Computed values

1. orthorhombic Ca2HfO4 (space group Pbam): PET-OMat-S (machine-learned potential) volume per atom 13.4 Å^3/atom
2. trigonal BaMnP2Se8 (space group P-3): DFT-PBEsol volume per atom 23.5 Å^3/atom
3. tetragonal Cu2Si2U (space group P4/nmm): PET-OMat-S (machine-learned potential) volume per atom 15.8 Å^3/atom; vs experiment: Cu2Si2U (I4/mmm): volume = 15.75 Å³/atom (diffraction)
4. hexagonal IrLa6Sn2 (space group P-62m): DFT-PBEsol volume per atom 29.8 Å^3/atom
5. Zn5S3Se2 (space group C2): PET-MAD-S 1.6 (machine-learned potential) volume per atom 20.8 Å^3/atom
6. tetragonal Pb5S2Se4Sn3Te2 (space group I4/mmm): DFT-r2SCAN volume per atom 29.5 Å^3/atom
7. tetragonal P2PdRhSr (space group I-4m2): DFT-r2SCAN volume per atom 17.1 Å^3/atom
8. trigonal MgNi5Te6 (space group P-31m): DFT-PBEsol volume per atom 18.9 Å^3/atom
9. VSe2H (space group R3m): MACE-MPA-0+D3(BJ) (machine-learned potential) volume per atom 15.4 Å^3/atom
10. monoclinic Bi2CaO4 (space group C2/m): DFT-PBEsol volume per atom 17.1 Å^3/atom
11. tetragonal AgBr5ClCs2Cu (space group I4mm): DFT-r2SCAN volume per atom 31.3 Å^3/atom
12. orthorhombic As4Ba4Bi3Pd8Sb (space group Amm2): PET-OMat-S (machine-learned potential) volume per atom 24.4 Å^3/atom
13. monoclinic Ba2Se5Si (space group Cm): DFT-r2SCAN volume per atom 31.1 Å^3/atom
14. monoclinic MgPb7S8 (space group C2/m): DFT-PBEsol volume per atom 24.7 Å^3/atom
15. SrPbSn2O6 (space group I-42m): DFT-HSE06 volume per atom 13.3 Å^3/atom
16. orthorhombic GeIrZr (space group Pnma): DFT-PBEsol volume per atom 16.5 Å^3/atom
17. trigonal BeSe2TeZn2 (space group P3m1): r2SCAN+D3(BJ) volume per atom 22.3 Å^3/atom
18. Sc2BiSbS4 (space group C2): HSEsol volume per atom 23.4 Å^3/atom
19. Ba2TaAs3 (space group Cmcm): PET-OMAD-S (machine-learned potential) (remark: doubtful: it relaxed to a cell whose proportions differ from the given one's by over 8%) volume per atom 28.0 Å^3/atom
20. tetragonal Al2Te5 (space group I4/m): DFT-PBEsol volume per atom 30.5 Å^3/atom
21. Y3SnGe3 (space group Cmcm): PET-MAD-S 1.6 (machine-learned potential) volume per atom 23.3 Å^3/atom
22. tetragonal Ag2CuMg (space group I-4m2): EAM (force field) volume per atom 17.0 Å^3/atom
23. AgCu2GaTe4 (space group Amm2): DFT-PBEsol volume per atom 26.8 Å^3/atom
24. monoclinic ordered AgCuCdSn0.5Ge0.5Se4 (space group C2): DFT-PBEsol volume per atom 24.9 Å^3/atom